DFT results

LiZrSiAs [P4/nmm]; PBEsol with the coupling to phonons; linear specific heat coefficient: 1.92 mJ/(mol K²)
Hf1 Re1 Si1 [P-62m]; r2SCAN, from the optical spectrum; free-carrier plasma frequency ω_p: 2.35 eV
ScInF6 [R-3]; r2SCAN meta-GGA (remark: without LO-TO splitting); ω_max(Γ): 619 1/cm
Al2 Ir1 Mg1 [Cmcm], wavelength: 532, thickness: 10; DFT (PBEsol); C* value in CIELAB colour space: 9; solar absorptance of a flat surface: 36 %; light transmittance τ_v of a layer of thickness 10 nm under daylight illumination: 33 %; width of the photon-energy interval showing hyperbolic behaviour: 0.00 eV; ΔR between polarizations at 532 nm: 21 points
anti-CdCl2-type Y2C; r2SCAN meta-GGA; V/N: 23.2 Å^3/atom; vs measured: volume 22.71 Å³/atom (diffraction)
Ti2(CN2)N2 [P-3m1]; HSE06 hybrid DFT; calculated min. direct gap: 2.62 eV
Y3Tl5 [Cmcm]; r2SCAN+rVV10; current spin polarisation (positive for majority spin): 0.0 %; rms Fermi velocity: 4.67 10⁵ m/s; lowest Drude plasma frequency in any crystal direction: 3.01 eV; bulk resistivity times mean free path, ρ_0λ: 24.5 10⁻¹⁶ Ω m²; resistivity–mean free path product along the most favorable axis: 23.1 10⁻¹⁶ Ω m²; highest ρλ among the transport axes: 25.5 10⁻¹⁶ Ω m²
B2 Fr1 O6 Ta1 [Pmn2_1]; HSE06 hybrid DFT; calculated min. direct gap: 5.26 eV; calculated electronic band gap E_g with SOC included: 4.92 eV
As1 Ga1 Si2 [P3m1]; DFT (PBEsol); full-QHA α_V/3 at 300 K (PBEsol): 4.6 10⁻⁶/K; fraction of the positive thermal expansion canceled by negative-Grüneisen modes at 300 K (PBEsol): 19 %
C2 Ca1 N2 S2 [C2/m]; HSE06, on the structure from r2SCAN; optical dielectric constant ε_∞ calculated with HSE06: 3.30
PbLa2S4 [P-4]; r2SCAN, of the electrons alone, at long wavelengths; birefringence: 0.043; refractive index (RI): 2.927
Ac2 Ge1 Mg1 O6 [Fm-3m]; r2SCAN meta-GGA; enthalpy of formation: -3.12 eV atom⁻¹
NaLi3FeH6 [R-3m]; r2SCAN meta-GGA; highest Γ-point phonon frequency without LO–TO splitting: 1659 1/cm; wavenumber of the most intense infrared absorption band: 1476 1/cm; ratio of strongest-line to total infrared intensity (I_max/I_tot): 54 %; band strength A of the most intense infrared absorption: 3884 km/mol per formula unit; summed intensity of all IR-active modes per unit volume: 70.48 km/mol per Å³
Ir2Ga3 [P-3m1]; r2SCAN+rVV10; magnetization M: 0.00 μ_B/atom
Al1 Si2 Y2 [Immm]; r2SCAN meta-GGA; current spin polarisation (positive for majority spin): 0.0 %
CuTe2I [P21/c]; r2SCAN+rVV10; electron band mass: 1.01 m_e
In1 Te1 Tl1 [R-3m]; r2SCAN+rVV10; magnetization M: 0.00 μ_B/atom
KCaMg3Bi3 [P-6]; r2SCAN+rVV10; enthalpy of formation: -0.38 eV atom⁻¹
Cs3 Ge4 Pt1 [Pmmn]; r2SCAN+rVV10; ratio of the largest to the intermediate principal plasma frequency: 3.8
Li3Ga5Si2 [P-4m2]; r2SCAN meta-GGA; magnetization M: 0.00 μ_B/atom
Os1 Si1 W1 [Pnma]; r2SCAN meta-GGA; magnetization M: 0.00 μ_B/atom
Pb1 Sb1 Tl1 [P-6m2]; DFT-LDA; V/N: 28.1 Å^3/atom
SrSeBr [P21/c]; vdW-DF-cx; magnetization M: 0.00 μ_B/atom
F6 Ti1 Zn1 [Fm-3m]; r2SCAN meta-GGA; optical permittivity ε_opt: 2.37; lowest zone-centre optical mode frequency: -44 1/cm; maximum zone-center phonon frequency with LO-TO splitting: 722 1/cm
K1 Nb1 O3 [R-3]; HSE06 hybrid DFT; V/N: 15.2 Å^3/atom; vs measured: K1 Nb1 O3 (P4mm): volume 12.98 Å³/atom (diffraction)
I2 La1 [I4/mmm]; r2SCAN meta-GGA; V/N: 38.3 Å^3/atom; vs measured: volume 35.81 Å³/atom (diffraction)
Na2S [P63mc]; r2SCAN+rVV10; enthalpy of formation: -1.23 eV atom⁻¹; vs measured: Na2S (cubic, Fm-3m): formation enthalpy -372 kJ/mol (298 K)
Li2 P1 Sb1 Sr2 [P-6m2]; HSE06 hybrid DFT; calculated min. direct gap: 1.84 eV
In1 S2 Y1 [R-3m]; r2SCAN+rVV10; electron density-of-states effective mass: 2.29 m_e; effective electron mass m_n* in the direction of lowest mass: 0.73 m_e; maximum directional electron effective mass: 1.19 m_e; energy of the next band above the CBM at the same k-point, relative to the CBM: 0.16 eV; hole density-of-states effective mass: 0.37 m_e; minimum eigenvalue of the hole effective-mass tensor: 0.17 m_e
Na2 O4 Ti1 Zn1 [Pc]; r2SCAN meta-GGA; calculated density: 3.38 g/cm3; decomposition energy ΔE_d (compound minus competing phases): 15 meV per atom; cohesive energy (E_coh): 4.85 eV atom⁻¹
As4 B2 O17 Si4 [Cm]; r2SCAN+rVV10; magnetization M: 0.00 μ_B/atom
beta-NiZn [Pm-3m]; r2SCAN meta-GGA (remark: the magnetic order is undecided); maximum on-site magnetic moment: 0.21 Bohr magnetons; saturation magnetization: 0.10 T; magnitude of the spin polarization at the Fermi level: 11 %; E(lowest non-FM order) − E(FM): 4 meV per magnetic atom